First-principles data

With r²SCAN+rVV10, we obtain for Ga4Se3S (space group P3m1, #156) ((0001) biaxial strain, ε = -1.5%) an effective mass of electrons of 0.50 mₑ.

With PBEsol, we obtain for LuPb2AsO6 (space group P4/mmm, #123) (P = 15 GPa) a volume of 12 Å3/atom.

Calculations on Al8Te2Se5S (space group Pm) (+4.5% uniaxial strain along [100], other dimensions held) with PBE+D3(BJ) yield a mean nearest-neighbour distance of 2.484 angstrom, a shortest Se–neighbor distance in the first coordination shell of 2.471 angstrom and a maximum first-shell Se–neighbour separation r_max of 2.549 angstrom.

Calculations on Co5Cu (space group P-3m1, #164) with RPBE (remark: doubtful: it includes the strain energy of another functional's geometry) yield a formation energy of 0.1 eV/atom.

Calculations on V12AlSn3 (space group Pmmm, #47) with SCAN yield a calculated VBM–CBM gap of 0.0 eV.

With SevenNet-l3i5+D3(BJ) (machine-learned potential), we obtain for HfSSe (space group P3m1, #156) (sheared by +2.25% between the [1-100] and [0001] axes) (remark: without LO-TO splitting) a maximum zone-center phonon frequency (no LO-TO splitting) of 318 cm^-1.

Calculations on baddeleyite-type NbNO ((001) biaxial strain, ε = +1.5%) with r²SCAN+rVV10 yield an effective mass of electrons of 1.21 mₑ.

Calculations on a freestanding sheet of MgSn2O3 (ε = +4% along the shortest lattice translation, zero transverse strain) with PBE yield an ionization potential of 4.8 eV.

Calculations on Pt3S2Se4 (space group C2/m, #12) ((001) biaxial strain, ε = -2.4%) with PBE+D3(BJ) yield a volume of 19 Å3/atom.

Calculations on TiVC2 (space group R-3m, #166) (same cell size and shape as TiTaC2) with PBE yield an electronic density of states near the Fermi level (within about 0.2 eV) of 0.470 states/eV per atom.

With MACE-MPA-0 (machine-learned potential), we obtain for CoPd (space group P4/mmm) (+2% biaxial strain in the (001) plane) a volume of 14 Å3/atom.

Calculations on SiGe (space group Pmma, #51) ((001) biaxial strain, ε = +0.5%) with PBE yield a lowest Γ-point phonon frequency excluding acoustic modes (imaginary reported as negative) of 97.92 cm^-1.

With PBEsol, we obtain for Ge2ZnO3 (space group C2/m) a mh* (harmonic average over directions) of 1.188 mₑ.

Calculations on a freestanding sheet of Hf2SSe3 with PBEsol yield a conduction band minimum below the vacuum level of 5.1 eV.

With RPBE, we obtain for PbNb2O6 (space group R3, #146) (remark: doubtful: it includes the strain energy of another functional's geometry) a formation energy of -2.2 eV/atom.

Calculations on 2H-SiC (space group P63mc, #186) ((0001) biaxial strain, ε = -0.75%) with PBE yield a lowest Γ-point phonon frequency excluding acoustic modes (imaginary reported as negative) of 256.9 cm^-1.

Calculations on Hf8Si7Ge (space group C2/m, #12) with PW91 (remark: doubtful: it includes the strain energy of another functional's geometry) yield a formation energy of -0.4 eV/atom.

Calculations on VMoCo2Si2 (space group P-4m2, #115) (P = 3 GPa) with PBE yield a relative volume change of -1.433 %.

Calculations on TiMoRu2 (space group P4/mmm, #123) with PET-MAD-S 1.6 (machine-learned potential) (remark: without LO-TO splitting) yield a maximum zone-center phonon frequency (no LO-TO splitting) of 286 cm^-1.

Calculations on HfZrO4 (space group Pban, #50) with LDA yield an effective mass of electrons of 0.80 mₑ.

With HSE06@PBE, we obtain for a freestanding sheet of SnSSe (-2.4% uniaxial strain along the shortest lattice vector) (remark: doubtful) an ionization potential of 6.7 eV.

With r2SCAN, we obtain for anatase TiO2 ((100) biaxial strain, ε = -2%) an effective mass of electrons of 0.60 mₑ. Experiment gives unstrained TiO2 (anatase, I41/amd) an electron mass of 1 m_e (single crystal).

Calculations on InGaAl2O6 (space group R3, #146) with MACE-MPA-0+D3(BJ) (machine-learned potential) yield a volume of 10 Å3/atom.

Calculations on cubic PbHfO3 (space group Pm-3m, #221) (P = 5 GPa) with PBEsol yield a polycrystalline longitudinal elastic wave velocity vl of 5.546 km s⁻¹, a polycrystalline transverse sound velocity of 3.008 km s⁻¹ and a Debye temperature from elastic wave velocities of 418.6 K.

With MEAM (force field), we obtain for MnFe2Ni (space group P3m1, #156) (remark: without LO-TO splitting) a maximum zone-center phonon frequency (no LO-TO splitting) of 258 cm^-1.

Calculations on Cd3ZnSe2Te2 (space group P3m1, #156) with Stillinger-Weber (force field) yield a lowest Γ-point phonon frequency excluding acoustic modes (imaginary reported as negative) of 36.93 cm^-1.

Calculations on Ti2VPtSi4 (space group Pm) (at 4 GPa) with PBE yield an electronic density of states near the Fermi level (within about 0.2 eV) of 0.500 states/eV per atom.

With MACE-MPA-0 (machine-learned potential), we obtain for Cu3Au-type MnPt3 a volume of 15 Å3/atom. When it is measured, the volume is 14.83 Å³/atom (diffraction).

Calculations on HfTiO4 (space group I41/amd, #141) with PBEsol yield a calculated VBM–CBM gap of 3.6 eV. Measurements on HfTiO4 (orthorhombic, Pbcn) find an optical gap of 3.42 eV (film, annealed, indirect allowed transition, XPS Hf:Ti 0.38:0.62, optical absorption).

With LDA, we obtain for MgZnO2 (space group Cm, #8) ((001) biaxial strain, ε = -1.5%) a volume of 11 Å3/atom.

Calculations on AgCuS (space group Cmcm, #63) with PET-OMAD-S+D3(BJ) (machine-learned potential) (remark: doubtful: it relaxed to a cell whose proportions differ from the given one's by over 8%; without LO-TO splitting) yield a maximum zone-center phonon frequency (no LO-TO splitting) of 318 cm^-1.

Calculations on Mg2ZnCu3 (space group R-3m, #166) with SevenNet-0 (machine-learned potential) yield a lowest Γ-point phonon frequency excluding acoustic modes (imaginary reported as negative) of 85.49 cm^-1.